Computed values

compound & space group & system & experiment & theory & remark & calculated minimum direct band gap [eV] \\
\hline
low quartz (silica) & - & biaxially strained by +2% in the (0001) plane & unstrained SiO2 (P42/mnm): optical gap 8.75 eV (single crystal, 290 K, optical absorption threshold) & GW (G₀W₀@PBE) & - & 9.115 \\
B4N3P & Cm & +1.5% biaxial strain in the (001) plane & - & GFN1-xTB (tight binding) & - & 3.516 \\
8H-silicon carbide & P6$_3$mc & P63mc configuration 1 prior to optimization & SiC (3C, F-43m): smallest direct gap 5.8 eV (X5v-X1c critical point transition, assigned with band calculation, reflectivity) & PBE+D3 & - & 3.041 \\
GeInSbTe$_4$ & - & sheet & - & LAK & - & 0.943 \\
BaAl2SnO6 & R32 & - & - & HSE06@PBE & - & 1.718 \\
In2Ga5AlP8 & P3m1 & +3% uniaxial strain along [1-100] & - & HSE06@PBE & - & 1.191 \\
ordered Ge$_{0.625}$Si$_{0.375}$ & P3m1 & biaxially strained by +2.4% in the (0001) plane & - & TASK & - & 0.677 \\
barium carbonate & C2/m & - & - & PBE+D3 & - & 4.441 \\
berlinite (AlPO4) & P3121 & at 15 GPa & - & r2SCANh & - & 8.123 \\
ordered Ga$_{0.5}$In$_{0.5}$N & R3m & - & Ga0.5In0.5N (alloy, wurtzite, P63mc): band gap 1.75 eV (film, 295 K, optical absorption) & DFT-PBE & doubtful: the gap is so narrow that the bands may be crossed or inverted & 0.131 \\
Pt$_2$SnZrS$_8$ & C2/m & - & - & DFT-PBE & - & 0.880 \\
ordered Mg$_{0.25}$Zn$_{0.75}$O & P3m1 & -3% uniaxial deformation along [0001] & Mg0.25Zn0.75O (alloy, wurtzite, P63mc): band gap 3.8 eV (film, 300 K, optical absorption) & HSE06@PBE & - & 2.947 \\
lithium chloride & Fm-3m & fixed LiBr cell & unstrained LiCl (Fm-3m): band gap 9.5 eV (approximate, exciton absorption not clearly separated, optical absorption) & PBE0@PBE & - & 7.540 \\
molybdenum disulfide & - & sheet & - & HSE06@PBE & - & 2.173 \\
LaLiH2F2 & R3m & at 8 GPa & - & PBE0@PBE & - & 4.606 \\
Ti$_3$N$_2$O$_3$ & Cmc2$_1$ & +2.4% biaxial strain in (001), no Poisson relaxation & - & DFT-PBE & - & 1.930 \\
AlGaZn$_3$O$_6$ & R3m & +3% uniaxial deformation along [0001] & - & DFT-r2SCAN & - & 1.688 \\
TiHfO4 & Cmmm & - & - & DFT (LDA) & - & 2.068 \\
LuYSi$_2$O$_7$ & C2 & - & - & PBE0@PBE & - & 7.601 \\
CsI & Fm-3m & -1.5% biaxial strain in the (001) plane & unstrained CsI (Pm-3m): band gap 6.2 eV & DFT-HSE06 & - & 5.074 \\
VIn$_2$PO$_8$ & Amm2 & biaxially strained by +1.2% in the (001) plane & - & DFT-r2SCAN & - & 3.602 \\
ordered Hf$_{0.75}$Zr$_{0.25}$O$_2$ & Amm2 & - & - & GW (G₀W₀@PBE) & - & 6.161 \\
Ti$_3$SrBa$_2$O$_9$ & P4mm & biaxially strained by +1.2% in the (001) plane & - & DFT-PBEsol & - & 2.086 \\
ordered Ge$_{0.75}$Si$_{0.25}$O$_2$ & P2/m & -1.6% uniaxial deformation along [001] & - & DFT-PBE & - & 1.914 \\